First-principles data

Measurements on V2B3 (Cmcm) find a volume of 8.41 Å³/atom (diffraction) and a formation enthalpy of -345.18 kJ/mol, or -0.71551 eV/atom (298 K). At the RPBE level, orthorhombic V2B3 (Cmcm) (compare: mixture) shows a RPBE equilibrium volume of 8.47 Å³/atom and a RPBE formation energy of -0.787 eV atom⁻¹.

According to RPBE, monoclinic BaCu2Sn2 (C2/m) (compare: mixture) has a RPBE equilibrium volume of 25.77 Å³/atom and a RPBE formation energy of -0.330 eV atom⁻¹.

At the RPBE level, cubic SrTl3 (Pm-3m) (compare: mixture) shows a RPBE equilibrium volume of 33.59 Å³/atom and a RPBE formation energy of -0.218 eV atom⁻¹.

In experiments on LiGe (I41/a), the volume is 17.23 Å³/atom (293 K, diffraction). At the RPBE level, LiGe (P4/mmm) (compare: structure) shows a RPBE equilibrium volume of 16.43 Å³/atom and a RPBE formation energy of -0.245 eV atom⁻¹.